Calculated properties

Within r2SCAN meta-GGA, an O atom (bonded to 4 In at 2.15 to 2.37 Å) in amorphous In2O3 (defect-free, quenched sample 4) (remark: such values missed their lab check; a learned potential made the glass) is found to have a quadrupole coupling C_Q of ¹⁷O of -1.64 MHz and a field-gradient asymmetry η of 0.86.

Within RPBE//rev-vdW-DF2, CO2(ads) → CO(ads) + O(ads) on Ni-terminated δ-Ni2Si(100) (axes b < a < c) (remark: the reactant is unbound in this method, so this means little) is found to have an activation barrier from the adsorbed reactant of 0.59 eV.

Random vacancies on the Ru sublattice of RuAl (space group No. 221) (12% of Ru sites, equivalent to 6.1 per 100 total lattice sites, no thermal vibrations, isotropic average) was studied in LDA + Kubo-Greenwood on PBEsol geometries (remark: not checked against measurements), where its residual resistivity equals 41.7 μΩ cm and its residual resistivity per defect concentration equals 6.8 μΩ cm per % of sites.

ordered Mg0.5Cd0.5Ag (space group No. 225) was studied in r2SCAN meta-GGA, where its lattice constant a equals 6.641 Å. When Mg0.5Cd0.5Ag (Fm-3m) is measured, a = 6.639 Å (diffraction).

Within optB88-vdW//rev-vdW-DF2, the reaction 1/2 [RuF5]2(g) + 9/2 SiH3Cl(g) → RuSi(s) + 5/4 SiF4(g) + 9/4 SiCl2(g) + 27/4 H2(g) (remark: this method missed its lab check, putting depositions too far uphill) is found to have an electronic reaction energy of -7.93 eV, a reaction free energy with each gas at 1 bar (200 °C) of -11.15 eV, a reaction free energy with each gas at 1 bar (300 °C) of -11.74 eV and a reaction free energy with each gas at 1 bar (400 °C) of -12.35 eV.

layer of C adatoms on the Al-terminated (001) surface of θ-phase CuAl2 (cell cross-section 1.46 nm^2) was studied in r2SCAN+rVV10//rev-vdW-DF2 (remark: not checked against measurements; the surface itself rearranges; lies above a mixture of thinner and denser layers in rev-vdW-DF2), where its mean formation energy per adsorbate (5.5 per nm², against CH4(g) and H2(g)) equals 2.05 eV.

Hf on In's site with added H near the interface of amorphous HfO2 on amorphous In2O3 (3.0 Å into the amorphous In2O3 from interface 1) was studied in r2SCAN meta-GGA (remark: one site in one model; not checked against measurements), where its passivation reaction energy (negative if exothermic) exchanging atoms with H2 molecules (Fermi level at mid-gap of amorphous In2O3) equals -1.91 eV.

a free-standing (101) film of 4 cation layers cut from anatase (I41/amd) TiO2 (2×1 cell, with 2 × (O replaced by NH) on each face per 39 Å² cell) was studied in HSE06 on r2SCAN+rVV10 geometries (remark: not checked against measurements; sensitive to the arrangement of H; the k-mesh can miss a band edge), where its ionisation energy (mean of both faces) equals 6.79 eV, its electron affinity (mean of both faces) equals 3.35 eV and its calculated band gap (counting any surface states) equals 3.43 eV.

Within PBEsol ΔSCF on r2SCAN geometries, an Al atom (bonded to 5 O at 1.77 to 1.97 Å; 5.0 Å into the amorphous Al2O3 from the electrode's outer plane) in a stack of amorphous Al2O3 between Mo(110) electrodes with 6.2 more O per nm² (remark: atoms' shifts narrowly missed their lab check; one small model of the interface; the stack has a lower, rebuilt form; the shift's zero is unsure by a few tenths of an eV; the frozen core made Al's shifts 12% off in test molecules) is found to have a core-level Al 2p binding-energy shift (relative to the mean line 3 to 5.5 Å from the metal in the amorphous Al2O3) of 0.36 eV, an initial-state part of the Al 2p shift (relative to the mean line 3 to 5.5 Å from the metal in the amorphous Al2O3) of 0.24 eV and a final-state (screening) part of the Al 2p shift (relative to the mean line 3 to 5.5 Å from the metal in the amorphous Al2O3) of 0.12 eV.

Within B2GP-PLYP-D3(BJ)//ωB97X-D3(BJ), the gas-phase dissociative electron attachment e⁻ + AsHMe2 → AsHMe + CH3⁻ (remark: not checked against measurements) is found to have a thermochemical threshold energy at 0 K of 2.68 eV.

The reaction Ru(tmm)(CO)3 → Ru(tmm)(CO)2* + CO (Ru(tmm)(CO)3 = tricarbonyl(trimethylenemethane)ruthenium) at a full inhibitor layer of (dimethylamino)trimethylsilane (bound by SiMe3(NMe2) + H* → SiC3H9* + C2H7N; 2.0 per nm²), less one molecule per cell, on beta-Si3N4 (0001) with 6.0 OH and 6.0 NH groups per nm² (surface cell area 1.50 nm², p = 10 Pa) was studied in transition-state theory on optB88-vdW//r2SCAN+rVV10 (remark: not checked against measurements; an unconfirmed saddle; the slab has a lower form; with estimated vibrations), where its Arrhenius activation energy of the reaction from the adsorbed state (250 °C) equals 1.53 eV, its log10 of the rate constant of the reaction from the adsorbed state in s⁻¹ (250 °C) equals -1.2, its log10 of the reverse rate constant in s⁻¹ (250 °C) equals 9.0 and its log10 of the reaction probability per collision (250 °C) equals -11.7.

The reaction PH3(g) → PH2* + H* (dissociative adsorption) at the two atoms of one dimer (bare Si and bare Si) on Si0.75Ge0.25(001)-(2×1), clean surface (periodic surface cell, 2.41 nm²) was studied in HSE06-D3(BJ)//r2SCAN+rVV10 (remark: not checked against measurements; one random arrangement of the alloy), where its adsorption energy before reaction (negative if bound) equals -1.52 eV and its reaction energy (from the separated reactants to the product) equals -2.36 eV.

Within LAK on r2SCAN geometries, a Zn atom (bonded to 5 O; 3.68 Å from the defect) at an O vacancy holding one H (charge -1; as H on metal; the missing O was bonded to 1 In, 1 Ga and 2 Zn; nearest metals Ga at 1.9 Å, Zn at 2.0 Å, Zn at 2.3 Å, In at 2.9 Å and Zn at 3.5 Å) in amorphous In-Ga-Zn-O (In:Ga:Zn = 1:3:6) (remark: such values missed their lab check; a learned potential made the glass; it may ionize in a larger cell; metals trap two of the electrons, and in HSE06 such forms are almost never as stable as charge +1; the sign means little, as η is near 1) is found to have a quadrupole coupling C_Q of ⁶⁷Zn of 7.2 MHz.

Within LC-ωPBE, an N dangling bond (backed by two Si and one Ga) near the interface of Si3N4 on the polar faces of GaN (1.5 Å into the amorphous Si3N4 from interface 1, the Ga face, (0001), of GaN against Si3N4, total charge 0, reaction: N• + H2 → N-H + H) (remark: one path at one site in one model; the bonds that change differ from those named; the released atom ends up bonded, not free; not checked against measurements) is found to have an energy of the final state relative to the neutral dangling bond alone and H2 in the gas of -0.91 eV and a reaction energy from separated reactants to separated products of -0.61 eV.

Ni(EtCp)2 adsorbed on Ni(111) was studied in detailed balance with unit sticking on r2SCAN+rVV10//rev-vdW-DF2 (remark: the same calculation in rev-vdW-DF2 missed its lab check on binding energies), where its log10 of the desorption rate constant in s⁻¹ (200 °C) equals -1.3, its log10 of the desorption rate constant in s⁻¹ (300 °C) equals 2.2 and its log10 of the desorption rate constant in s⁻¹ (400 °C) equals 4.7.

Within HSE06 on r2SCAN geometries, an O atom (bonded to 1 In, 1 Ga and 1 Zn; 2.73 Å from the defect) at interstitial H (charge +1; as a hydroxyl; nearest metals In at 2.6 Å, In at 2.6 Å, Zn at 2.8 Å, In at 2.8 Å and Zn at 3.0 Å) in low-density non-crystalline InGaZnO4 (mass density 4.75 g/cm³) (remark: such values missed their lab check; a learned potential made the glass; the sign means little, as η is near 1) is found to have a quadrupole coupling C_Q of ¹⁷O of -4.55 MHz.